tetragonal AlLiSe2 (I-42d), (110) slab, 10.3-Å-thick slab by LAK → ionization potential 6.43 eV
MgMoIr2 (P4/mmm) by HSE → DOS near EF (about ±0.4 eV) 0.416 states/eV per atom
BaCa2P2 (P-3m1) by DFT-LDA → atomic volume 29.0 Å3/atom
monoclinic Ti3Br5Cl (Cm) by HSE06+D3 → average distance between Cl and its 3 nearest neighbours 2.450 Å, average distance between Br and its 3 nearest neighbours 2.582 Å
cubic InCu4Au (F-43m) by LAK → DOS near EF (about ±0.4 eV) 0.323 states/eV per atom
tetragonal ordered Cd0.6Zn0.4Te (I-4m2) by r2SCANh+SOC → calculated maximum gap around the Fermi energy 1.529 eV, calculated occupied-unoccupied gap 1.529 eV [expt.: Cd0.6Zn0.4Te (alloy, F-43m): band gap 1.84 eV (film, 4.5 K, exciton photoluminescence plus binding energy)]
trigonal Nb4Pb2Ba3O15 (P3m1) by r2SCANh → calculated bandgap energy 4.02 eV
monoclinic Pt2Mo (C2/m) by r²SCAN → length of lattice vector a 4.826 Å, lattice constant b 8.317 Å, unit-cell edge length c 2.762 Å, theoretical density 17.76 g/cm^3, mean nearest-neighbor separation 2.731 Å, average distance between Mo and its 12 nearest neighbours 2.773 Å